DFT results

PET-MAD-S 1.6 (machine-learned potential) gives gallium(II) selenide (GaSe) in Fm-3m, #225 (remark: doubtful: it includes the strain energy of another functional's geometry) a ΔE relative to P63mc of 300.1 meV per atom.
r2SCAN predicts that Zn3SSeTe in Imm2, #44 has an enthalpy of formation of -0.8 eV atom⁻¹.
MACE-MPA-0 (machine-learned potential) gives SbAlP2 in R3m an elastic tensor component C11 of 69.26 GPa, an elastic tensor component C12 of 37.49 GPa, an elastic tensor component C13 of 3.88 GPa, an elastic tensor component C33 of 31.55 GPa and an elastic tensor component C44 of -12.98 GPa.
PBE predicts that bcc elemental iron in Im-3m, #229 has a volume of 11 Å^3/atom. When it is measured, the volume is 11.84 Å³/atom (diffraction).
PBEsol gives calcium gallium sulfide (CaGa2S4) in Cccm, #66 (+0.75% uniaxial deformation along [100]) a volume of 21 Å^3/atom. Experiment gives unstrained CaGa2S4 (P21/c) a volume of 22.55 Å³/atom (270 K, diffraction).
PBE0 predicts that zinc(II) oxide (ZnO) in P42/mnm, #136 has a calculated bandgap of 3.2 eV. As measured, ZnO (wurtzite, P63mc) has a band gap of 3.37 eV (bulk).
r2SCAN gives rock-salt yttrium monosulphide in Fm-3m, #225 a DOS at EF of 0.451 states/eV per atom and a mean Fermi velocity ⟨vF⟩ of 8.855 10⁵ m/s.
PBEsol predicts that Ge7SSe3Te3 in Cm, #8 has an enthalpy of formation of -0.2 eV atom⁻¹.
PBEsol gives HfZrSi2O8 in Pm, #6 (remark: doubtful) a hole eff. mass (directional harmonic avg.) of 3.927 m0.
LDA predicts that RuIrCo2 in C2/m (+1.6% uniaxial strain along [010]) has a DOS within ~0.2 eV of EF of 1.476 states/eV per atom, a mean Fermi velocity ⟨vF⟩ of 3.270 10⁵ m/s, a spin polarization near EF of -8.32 % and a maximum site-projected spin moment of 1.282 μ_B.
r2SCAN gives LuMn4Al8 in I4/mmm a DOS within ~0.4 eV of EF of 0.549 states/eV per atom.
HSE06 predicts that gallium orthovanadate (GaVO4) in Cmmm, #65 has a calculated bandgap of 1.7 eV.
PBEsol gives Ga2Te5 in I4/m a length of lattice vector a of 7.871 Å, a c-axis length of 6.811 Å, a density ρ of 6.119 g/cm^3 and a mean nearest-neighbour distance of 2.703 Å. In the lab, it shows a = 7.913, c = 6.848 Å (tetragonal) and a density of 5.85 g/cm³ (tetragonal).
PBEsol predicts that TiAl2 in P-3m1 has a ρλ figure of merit for c-axis transport of 10.05 10⁻¹⁶ Ω m².
r2SCAN predicts that CaF2-type nickel disilicide (+1.5% uniaxial deformation along [001]) has a lowest optical phonon frequency at Γ (imaginary shown as negative) of 316.4 cm-1.
PET-MAD-S 1.6 (machine-learned potential) predicts that zinc-blende gallium bismide ((110) plane strained biaxially by -3%) (remark: without LO-TO splitting) has a maximum zone-center phonon frequency (no LO-TO splitting) of 202 cm-1.
PBEsol predicts that GaB5As6 in Pmm2 (-1% uniaxial strain along [001]) (remark: doubtful: the gap is so narrow that the bands may be crossed or inverted) has a calculated bandgap of 0.1 eV.
HSE06 gives Sn6SSe2Te3 in C2/m, #12 ((001) plane strained biaxially by +2%) a calculated bandgap of 0.0 eV.
PBEsol predicts that Zr2FeBiTe2 in P-4m2, #115 has a DOS within ~0.2 eV of EF of 0.826 states/eV per atom, a spin polarization near EF of -17.20 % and a maximum site-projected spin moment of 2.430 μ_B.
vdW-DF-C09 gives Ge2V2Te5 in P-3m1 (P-3m1 order with 0% unlike pairs) a magnetization M of 0.6 μB/atom.
PBE gives Cs2RbF3 in I4/mmm (+2.4% biaxial strain in the (110) plane) a volume of 28 Å^3/atom.
HSE06@PBE predicts that ordered InP0.5As0.5 in P-4m2, #115 has a calculated bandgap of 0.8 eV.
PBEsol gives ordered Na0.5Li2.5P in P3m1, #156 a density ρ of 1.544 g/cm^3, a mean nearest-neighbour distance of 2.528 Å, a length of lattice vector a of 4.301 Å, a c-axis length of 8.030 Å and a mean P-site bond distance (CN = 11) of 2.702 Å.
r2SCAN gives Na2NiTiO4 in P2/m, #10 a maximum site-projected spin moment of 1.612 μ_B.